Calculated properties

| compound | symmetry | experimental value | method | remark | result |
|---|---|---|---|---|---|
| Sc$_7$Al$_{24}$SbN$_{32}$ | #35 | - | r2SCANh | the magnetic order is undecided | largest atomic moment 0.24 μB; magnetisation 0.03 T |
| C40 chromium disilicide | - | shear modulus 153.3 GPa (single crystal), Young's modulus 354.6 GPa (single crystal) | LDA | - | shear modulus 173 GPa; Young's modulus 411 GPa |
| potassium uranium bromide (KUBr$_6$) | #148 | - | r2SCAN+rVV10 | - | formation energy -1.59 eV per atom |
| magnesium vanadium oxide (Mg$_2$VO$_3$) | #12 | - | HSE06 | - | volume 9.5 Å³ per atom |